{"formula": "ordered GeS₀.₂₅Se₀.₂₅Te₀.₅", "sg": "No. 160", "xc": "HSE06", "computed VBM–CBM gap [eV]": 0.51}
{"formula": "YHf₂B₆", "sg": "No. 191", "xc": "r2SCAN", "atomic volume [Å^3/atom]": 10.5}
{"formula": "MoFe₂ScN", "sg": "No. 123", "xc": "r2SCAN+rVV10", "remark": "not the ground state", "electronic density of states near the Fermi level (within about 0.2 eV) [states/eV per atom]": 0.516, "degree of spin polarisation around E_F [%]": -67.44, "largest atomic spin magnetic moment [μB]": 2.399}
{"formula": "ordered AlP₀.₅As₀.₅", "sg": "No. 156", "case": "uniaxially strained by +1.5% along [0001]", "xc": "DD-r2SCANH", "computed VBM–CBM gap [eV]": 2.56}
{"formula": "BeCuAuSiSe₄", "sg": "No. 82", "xc": "PET-OMAD-S (machine-learned potential)", "atomic volume [Å^3/atom]": 20.5}
{"formula": "ZrNbN2", "sg": "P-6", "case": "on the lattice of ZrWN2", "xc": "WC", "electronic density of states near the Fermi level (within about 0.4 eV) [states/eV per atom]": 0.413}
{"formula": "TiRuCN", "sg": "No. 119", "xc": "r2SCAN", "ΔE_f [eV/atom]": -0.39}
{"formula": "L12 TiNi₃", "xc": "BEEF-vdW", "atomic volume [Å^3/atom]": 11.9, "lab value": "TiNi3 (P63/mmc): volume 11.67 Å³/atom (diffraction)"}